Compound  Symmetry  Case  Theory  Remark  Result  observed
GaSb  -  (001) plane strained biaxially by -1%  PET-OMat-S (machine-learned potential)  -  energy relative to the unstrained cell 1.588 meV/atom; mean in-plane stress, positive in tension -0.835 GPa  -
VNi2Sn  Fm-3m  on the lattice of NbNi2Sn  HSE06 hybrid DFT  without LO-TO splitting  highest zone-center phonon frequency 209 cm⁻¹  -
rhombohedral BaTiO3  R3m  -  r2SCAN meta-GGA  -  lattice constant a 5.677 Å; lattice constant c 6.980 Å; density 5.962 g/cm³; mean distance to the nearest neighbour 2.067 Å; shortest distance from Ti to its first shell of neighbours 1.888 Å  a = 5.656, c = 6.953 Å (diffraction); BaTiO3 (P4mm): density 6.017 g/cm³ (theoretical (fully dense) density)
tetragonal B2Ru2Tb  I4/mmm  uniaxial strain ε = -1.5% along [110]  DFT (PBEsol)  -  lattice constant a 3.849 Å; lattice constant c 9.246 Å; density 9.280 g/cm³; mean distance to the nearest neighbour 2.295 Å; shortest distance from Tb to its first shell of neighbours 3.008 Å; longest distance from Tb to its first shell of neighbours 3.192 Å  -
tetragonal In4N5Sc  I4/m  -  r2SCAN meta-GGA  -  calculated band gap 1.13 eV  -
In3Al2N2P3  R3m  +2.4% uniaxial strain along [1-100]  DFT (PBEsol)  without LO-TO splitting  highest zone-center phonon frequency 681 cm⁻¹  -
trigonal CsH6InLiRb  P3m1  (0001) plane strained biaxially by -1.6%  r2SCAN meta-GGA  -  lattice constant a 6.107 Å; lattice constant c 5.138 Å; density 3.464 g/cm³; mean distance to the nearest neighbour 2.185 Å; shortest distance from Li to its first shell of neighbours 2.044 Å; longest distance from Li to its first shell of neighbours 2.050 Å  -
Ti3Zn2Ga  P4/mmm  +1.5% biaxial strain in the (001) plane, other dimensions held  AM05  -  density of states within about 0.2 eV of the Fermi level 0.977 states/eV per atom; energy relative to the unstrained cell 5.111 meV/atom; mean in-plane stress, positive in tension 3.641 GPa  -
RuAl2  Fddd  -  revTPSS  doubtful: the gap is so narrow that the bands may be crossed or inverted  calculated band gap 0.11 eV  band gap 0.3 eV (polycrystal, 95% dense, Arrhenius fit of resistivity above 500 K)
Ag2HgGeSSe3  Cm  +1% biaxial strain in the (001) plane  HSE06 hybrid DFT  -  calculated smallest direct gap 0.722 eV  -
CaLaN4  C2  -  PET-OMAD-S (machine-learned potential)  -  shear modulus (Hill average) 17.58 GPa; Young's modulus (Hill average) 48.60 GPa; Poisson's ratio (Hill average) 0.382; longitudinal speed of sound in a polycrystal 4.434 km/s; transverse speed of sound in a polycrystal 1.938 km/s; elastic Debye temperature 271.0 K  -
orthorhombic Au2BaSiTe4  I222  -  r2SCAN meta-GGA  -  mean electron effective mass 0.37 electron masses  -